* yttrium iron garnet (YIG): GGA-PBE a 12.416 angstrom [lab value: a = 12.38 Å (garnet, undoped)]
* CsSmGeSe4 [P212121]: optB86b-vdW a 6.704 angstrom, lattice constant b 7.085 angstrom, length of lattice vector c 18.276 angstrom [lab value: a = 6.707, b = 7.067, c = 18.334 Å (298 K, diffraction, on the paper's own axes)]
* WCl4 (tungsten tetrachloride) [C2/m, No. 12]: rev-vdW-DF2 a 11.734 angstrom, lattice constant b 6.452 angstrom, length of lattice vector c 8.148 angstrom, angle β between lattice vectors a and c 131.42 degrees [lab value: a = 11.782, b = 6.475, c = 8.062 Å (single crystal, single-crystal X-ray diffraction, on the paper's own axes)]
* K3Ta2AsSe11 [Cc]: revTPSS a 14.988 angstrom, lattice constant b 13.230 angstrom, length of lattice vector c 9.966 angstrom, angle β between lattice vectors a and c 99.11 degrees
* Cs2HgSn3Se8 [P212121, No. 19]: rev-vdW-DF2 a 7.990 angstrom, lattice constant b 12.603 angstrom, length of lattice vector c 18.613 angstrom [lab value: a = 7.92, b = 12.666, c = 18.538 Å (293 K, diffraction, on the paper's own axes)]
* T′-neodymium cuprate [I4/mmm, No. 139]: PBE0 a 3.950 angstrom, length of lattice vector c 12.230 angstrom [lab value: a = 3.941, c = 12.163 Å (Nd2CuO4 type (T'))]
* chalcopyrite ZnGeP2 [I-42d]: revPBE+D3 a 5.401 angstrom, length of lattice vector c 10.640 angstrom [lab value: a = 5.465, c = 10.771 Å (chalcopyrite)]
* trirutile-type magnesium tantalate: r2SCANh a 4.712 angstrom, length of lattice vector c 9.176 angstrom [lab value: a = 4.71, c = 9.2 Å (tetragonal, FeTa2O6 type)]
* monoclinic hafnium oxide [P21/c, No. 14]: B3LYP a 5.175 angstrom, lattice constant b 5.196 angstrom, length of lattice vector c 5.366 angstrom, angle β between lattice vectors a and c 99.54 degrees [lab value: a = 5.116, b = 5.172, c = 5.295 Å (on the paper's own axes)]
* stannite copper cadmium tin selenide: PBE0 a 5.874 angstrom, length of lattice vector c 11.490 angstrom [lab value: a = 5.814, c = 11.47 Å (stannite, 300 K)]
* delta-TaN [Fm-3m]: vdW-DF2 a 4.511 angstrom [lab value: a = 4.33 Å (powder)]
* orthorhombic LaGaO3 [Pnma]: HSE a 5.509 angstrom, lattice constant b 7.783 angstrom, length of lattice vector c 5.504 angstrom [lab value: a = 3.875 Å (perovskite, on the paper's own axes)]
* GdAgGe [P-62m]: BEEF-vdW a 7.306 angstrom, length of lattice vector c 4.282 angstrom [lab value: a = 7.165, c = 4.234 Å (diffraction)]
* Ba2B6O9(OH)4 [P21, No. 4]: revPBE a 7.083 angstrom, lattice constant b 8.873 angstrom, length of lattice vector c 8.726 angstrom, angle β between lattice vectors a and c 101.29 degrees
* SrO2 [I4/mmm]: HSE a 3.537 angstrom, length of lattice vector c 6.704 angstrom [lab value: a = 5.03 Å (CaC2 type, larger face-centred tetragonal cell)]
* infinite-layer LaNiO2: HSE a 3.970 angstrom, length of lattice vector c 3.330 angstrom [lab value: a = 3.958, c = 3.363 Å (infinite-layer tetragonal, 300 K, powder XRD)]